AgAlMo2O8 [P2] by DFT (PBEsol) (remark: doubtful: it includes the strain energy of another functional's geometry) -> ΔH_f -1.93 eV atom⁻¹
ScGe2SbS5, two-dimensional (2D) nanosheet, biaxial strain ε_∥ = +1.5% by DFT (PBEsol) -> strain energy per atom 3.592 meV per atom, average in-plane stress σ_2D (+ tensile, − compressive) 2.695 N/m
Mo3NbS8 [P-6m2] by rev-vdW-DF2 -> ΔH_f -1.07 eV atom⁻¹
CdZnSSe [P3m1, no. 156], under an applied pressure of 2 GPa by r2SCAN meta-GGA -> theoretical band gap 1.19 eV; vs experimental value: Cd0.5Zn0.5S0.5Se0.5 (wurtzite, P63mc): band gap = 2.43 eV (film, 300 K, optical transmission)
RhCo3 [Cmmm], +0.8% biaxial strain in the (010) plane by DFT (PBE) -> a 5.181 Å, b lattice parameter 7.098 Å, lattice parameter c 2.606 Å, ρ_calc 9.693 g/cc, mean distance to the closest neighbouring atom 2.554 Å, d_min(Co–first shell) 2.554 Å
Bh CoPt, under an applied pressure of 8 GPa by SevenNet-0 (machine-learned potential) -> average volume per atom 13.3 Å³ per atom; vs experimental value: CoPt (P4/mmm) at ambient pressure: volume = 13.34 Å³/atom (diffraction)
PdPTe [Cm, no. 8] by PBE+SOC -> density of states within about 0.2 eV of the Fermi energy 0.438 states/eV per atom, mean Fermi velocity ⟨v_F⟩ 7.289 10⁵ m/s
Ni5Au3 [I4/mmm, no. 139], under biaxial strain of -3% in the (110) plane, other dimensions fixed by DFT-LDA -> magnetic moment 0.23 Bohr magnetons per atom
CsAsCl4 [Cmmm, no. 65] by DFT-LDA (remark: doubtful) -> harmonic average of the effective mass of holes over crystal directions 1.410 m0
ZnCuO2 [P4/mmm, no. 123] by r2SCAN meta-GGA -> theoretical band gap 0.00 eV
ZnCdIn4Se8 [C2] by r2SCAN meta-GGA -> CBM effective mass 0.15 m0
zinc-blende SiGe by MACE-MPA-0 (machine-learned potential) -> energy difference ΔE with respect to the Pm phase 18.53 meV per atom
Sr2TiSnO6 [Pmm2, no. 25], using the Ba2TiSnO6 cell parameters by DFT (PBE) (remark: doubtful) -> CBM effective mass 0.40 m0
half-Heusler LiMgBi by optB88-vdW -> average volume per atom 26.4 Å³ per atom
vanadium diselenide (VSe2), two-dimensional (2D) nanosheet, using the VS2 cell parameters by DFT (PBEsol) -> mean distance to the closest neighbouring atom 2.441 Å, vertical distance between the top and bottom atoms 3.284 Å, average distance from the Se site to its 3 nearest neighbors 2.441 Å
ZrPI [P3m1, no. 156] by DFT-LDA (remark: without LO-TO splitting) -> highest-frequency Γ mode without LO–TO splitting 325 1/cm